Computed values

| Crystal | Symmetry | System | Theory | Remark | Result | measured |
|---|---|---|---|---|---|---|
| ilmenite-type ZnGeO3 | R-3 | (0001) surface | the study of adsorption in HSE06+D4 (starting from r2SCAN's structures) | - | energy of adsorption of OH from the D4-corrected HSE06 hybrid functional 2.37 eV | - |
| cubic GdPd3 | Pm-3m | - | r2SCAN | the magnetic order is undecided | magnetic moment per atom 0.00 μ_B/atom | saturation moment per atom = 1.75 μB (cubic AuCu3 type, 1.8 K, isothermal magnetisation) |